Calculated properties

Task: estimate the r2SCAN, from the Fermi surface result for Sr2Ru3Ga intermetallic (R-3m, #166).
Answer: mean intraband plasma frequency 4.53 eV

Task: estimate the r²SCAN result for TaNb2Au intermetallic (Cmmm, #65).
Answer: root-mean-square band velocity at EF 5.29 10⁵ m/s, ħω_p,a 5.87 eV, intraband plasma frequency for b-axis polarisation 5.40 eV and ħω_p,c 4.56 eV

Task: estimate the HSE06 result for the praseodymium gallium selenide Pr3GaSe2 (Immm, #71) (remark: 4f levels left out).
Answer: calculated electronic band gap 0.0 eV

Task: estimate the r2SCAN+rVV10 result for NbICl3 (Immm, #71).
Answer: net spin moment 0.0 μ_B/atom

Q: What does r2SCAN, for the best-conducting or the mean polarisation give for RbV4O10 (C2/m)?
A: The photon energy at which the imaginary part of the interband dielectric function reaches 1 (highest-conductivity polarization or polarization average) is 0.81 eV and the lowest plasmon resonance energy (max-conductivity or avg. polarization) is 0.62 eV.

Task: estimate the HSE06 result for beta-zinc(II) oxalate.
Answer: calculated electronic band gap 5.2 eV

Task: estimate the r2SCAN+rVV10 result for Ca2CuN2 (I4/mmm) (remark: the magnetic order is undecided).
Answer: highest magnetic moment on any atom 0.26 Bohr magnetons, spontaneous magnetization 0.15 T, magnitude of the spin polarization at the Fermi level 78 % and energy of the lowest non-ferromagnetic order relative to the ferromagnetic state 3 meV per magnetic atom

Task: estimate the Boltzmann equation in r2SCAN result for the calcium titanium nitride Ca4TiN4 (P-1, #2).
Answer: fraction of the phonon thermal conductivity carried by interband tunneling at room temperature (r2SCAN BTE) 11.63 %, max/min LTC anisotropy at room temperature (DFT-r2SCAN + BTE) 1.29, lowest principal lattice thermal conductivity at room temperature from the phonon Boltzmann equation with r2SCAN force constants 4.26 W/(m K), average frequency-normalised phonon linewidth at room temperature (Boltzmann transport, r2SCAN) 1.98 %, mean κ_lat at room temperature obtained by solving the phonon Boltzmann equation with r2SCAN force constants 4.74 W/(m K) and isotropically averaged lattice contribution to the thermal conductivity for a crystallite size of 20 nm at room temperature (DFT, r2SCAN) 2.51 W/(m K)

Q: What does r²SCAN give for LiPdAl2 intermetallic (Fm-3m, #225)?
A: The mean atomic volume is 14 Å^3/atom.
As measured, it has a volume of 13.81 Å³/atom (diffraction).

Task: estimate the r²SCAN result for the Zr2GeTe (10-12) surface (P63/mmc, #194).
Answer: work function φ 3.3 eV

Task: estimate the r2SCAN+rVV10 with independent particles and HSE06's gap, at long wavelengths result for Ti3GeO8 (Cmmm, #65) (gap: HSE06, wavelength: 589, thickness: 500).
Answer: static refractive index in the independent-particle approximation 2.33 and independent-particle birefringence Δn in the long-wavelength limit 0.163

Q: What does HSE06 give for the lithium tantalum niobium oxide Li4Ta3NbO12 (R3, #146)?
A: The calculated electronic band gap is 5.3 eV.
Measurements on LiNb0.25Ta0.75O3 (alloy, R3c) find a band gap of 4.18 eV (diffuse reflectance).

Q: What does r2SCAN+DMFT at 600 K with a fixed double counting give for Cr3Te2S2 (C2/m, #12)?
A: The relative change in ρ at one-tenth of the assumed scattering rate is 3 %, the paramagnetic PF (DMFT, 600 K) is 0.1 μW/(cm K²) and the electronic contribution to the thermal conductivity of the paramagnetic phase at 600 K (DMFT) is 2.8 W/(m K).

Task: estimate the r2SCAN+rVV10 result for Ni3GeH (Pm-3m, #221).
Answer: bulk modulus B 215 GPa

Task: estimate the Meep, on r2SCAN+U with the gap of HSE06 result for KNi3(PO4)(P2O7) (P21/c, #14).
Answer: extinction ratio of the wire-grid polarizer at 248 nm 0.1 dB and transmittance of the wire-grid polarizer at 248 nm 99 %

Task: estimate the r2SCAN+rVV10 result for KMo3S3 (P63/m).
Answer: crystallographic density Dx 4.85 g cm⁻³, decomposition energy (negative if stable) -81 meV per atom and atomization energy per atom 4.96 eV per atom

Q: What does r²SCAN give for the (100) surface plane of hercynite (ferrous aluminate)?
A: The surface energy γ is 1.4 J m⁻².

Q: What does r²SCAN give for SrGeSe2 (P21/c)?
A: The net spin moment is 0.0 μ_B/atom.

Q: What does r2SCAN, for one domain at 0 K give for Mg2GaSbN4 (Pmn21, #31)?
A: The absolute c-axis piezoelectric strain coefficient d33 is 7.0 pC/N.

Task: estimate the r²SCAN result for AcH2 (actinium dihydride) (Fm-3m, #225).
Answer: crystallographic density Dx 7.34 g cm⁻³, decomposition energy (negative if stable) -12 meV per atom, atomization energy per atom 3.42 eV per atom and Fermi-level density of states 0.29 per eV per atom
In experiments on it, the density is 8.35 g/cm³ (fcc).

Task: estimate the r²SCAN result for the magnesium zirconium nitride MgZr3N (Pm-3m, #221).
Answer: London magnetic penetration depth of the defect-free crystal (r2SCAN plus any SOC correction) 62 nm, ξ_clean (r²SCAN, incl. spin-orbit coupling correction, if any) 2092 nm, electron–phonon coupling constant times mean square phonon energy (r2SCAN, including any spin–orbit correction) 250 meV², α²F-weighted log-average phonon energy from r2SCAN, including any correction for SOC 18.0 meV and depairing critical current density in the clean limit 1.24 MA/cm²

Task: estimate the r²SCAN result for CdBi2 intermetallic (Pnnm, #58).
Answer: net spin moment 0.0 μ_B/atom

Q: What does r²SCAN give for the (31-2) surface plane of Na5Pd2Tl5 intermetallic (C2/m, #12)?
A: The work function φ is 2.6 eV.

Q: What does r2SCAN+rVV10 give for the (10-10) surface of Ba3BiN (P63/mmc)?
A: The IP is 3.3 eV.

Q: What does r²SCAN give for Rb2WO4 (dirubidium tungstate) (C2/m, #12)?
A: The low-frequency dielectric constant is 6.

Task: estimate the r²SCAN result for Sr3Ga2N4 (Pnna).
Answer: net spin moment 0.0 μ_B/atom

Task: estimate the r2SCAN+DMFT at 600 K with a fixed double counting, paramagnetic, with an assumed rate for phonons result for Mn2FeSn3 (Cmmm).
Answer: electrical resistivity ρ of the paramagnetic phase at 600 K from DMFT 225 micro-ohm cm and paramagnetic DMFT Seebeck coefficient at 600 K -11 uV/K

Q: What does HSE06 give for AgCuCdSnS4 (I-4, #82)?
A: The calculated smallest direct band-gap energy Eg,dir is 1.11 eV.

Task: estimate the r²SCAN result for the yttrium tungsten carbide YWC2 (Pnma, #62).
Answer: mean atomic volume 13 Å^3/atom

Task: estimate the HSE06 result for Mg2InN (Cmcm).
Answer: enthalpy of formation -0.5 eV per atom

Task: estimate the r2SCAN+rVV10 result for Sc2GeO5 (C2/c, #15).
Answer: mean atomic volume 13 Å^3/atom
Experimentally, Sc2GeO5 (C2/c) has a volume of 12.69 Å³/atom (diffraction).

Task: estimate the r²SCAN result for the calcium hafnium oxide Ca4HfO6 (R-3c, #167).
Answer: mean atomic volume 14 Å^3/atom